According to r²SCAN+rVV10, Li2SnI4 (space group R-3m) has a bulk modulus of 13 GPa. At the PBEsol level, WNiB (space group Pnma) shows a bulk modulus of 338 GPa. According to r²SCAN, RhCu3H (space group R3m) has a bulk modulus of 178 GPa. At the r²SCAN level, Ni3Zr8IrN8Se8 (space group R-3m) shows a bulk modulus of 135 GPa. According to r²SCAN, Hf2MnOs (space group Fm-3m) has a bulk modulus of 170 GPa. At the r²SCAN level, KHf6N8 (space group P2/m) shows a bulk modulus of 112 GPa. According to r²SCAN, Hf13Mo3N16 (space group R3m) has a bulk modulus of 280 GPa. According to r²SCAN+rVV10, K6Pd3Br4Cl8 (space group Amm2) has a bulk modulus of 17 GPa. At the r²SCAN level, MgZrN2 (space group P3m1) shows a bulk modulus of 176 GPa. According to r²SCAN+rVV10, GeSi2O6 (space group C2/c) has a bulk modulus of 32 GPa. According to PBEsol, Ta2WAgP2S2 (space group P-6m2) has a bulk modulus of 153 GPa. At the r²SCAN level, Li2HgSiO4 (space group I-42m) shows a bulk modulus of 89 GPa. At the r²SCAN level, Ni10Ir5OsTe32 (space group C2/m) shows a bulk modulus of 43 GPa. According to r²SCAN+rVV10, ordered CsIn0.5Ga0.5Te0.5S1.5 (space group C2/c) has a bulk modulus of 24 GPa. According to r²SCAN+rVV10, Ba2Pt (space group P-3m1) has a bulk modulus of 16 GPa. At the r²SCAN level, Sc2OSe2 (space group C2/m) shows a bulk modulus of 67 GPa. At the r²SCAN level, ZrPtAu (space group P-4m2) shows a bulk modulus of 182 GPa. At the r²SCAN level, FeCo4Ga5 (space group P4/mmm) shows a bulk modulus of 162 GPa. According to r²SCAN+rVV10, Ba2SrLa5Ga12 (space group Pmm2) has a bulk modulus of 41 GPa. According to r²SCAN+rVV10, NaTi5O4 (space group P63mc) has a bulk modulus of 177 GPa. At the r²SCAN level, LaYTi2S6 (space group P21/m) shows a bulk modulus of 81 GPa. According to r²SCAN, Hf5BSb3 (space group P63/mcm) has a bulk modulus of 132 GPa. At the r²SCAN level, Ba3SnO5 (space group P4/mmm) shows a bulk modulus of 100 GPa. According to r²SCAN, BaPtAl (space group P4/nmm) has a bulk modulus of 15 GPa. At the r²SCAN+rVV10 level, VO2 (space group P21/c) shows a bulk modulus of 166 GPa. Experimentally, it has a bulk modulus of 194 GPa (monoclinic M1, single crystal, 300 K, single-crystal XRD equation of state). At the r²SCAN+U level, Mn8Sb16O33 (space group P1) shows a bulk modulus of 46 GPa. According to r²SCAN, ZrNb2N4 (space group P63/mmc) has a bulk modulus of 295 GPa. At the r²SCAN level, Nd7Ni6In2Sn (space group Amm2) shows a bulk modulus of 68 GPa. At the r²SCAN level, Na7Bi2Nb5O21 (space group R3) shows a bulk modulus of 124 GPa. According to r²SCAN+rVV10, RbHoCdSe3 (space group Cmcm) has a bulk modulus of 28 GPa. At the r²SCAN level, Ti4Au4N3 (space group P-6m2) shows a bulk modulus of 194 GPa. At the r²SCAN level, ThCu4Al8 (space group I4/mmm) shows a bulk modulus of 115 GPa.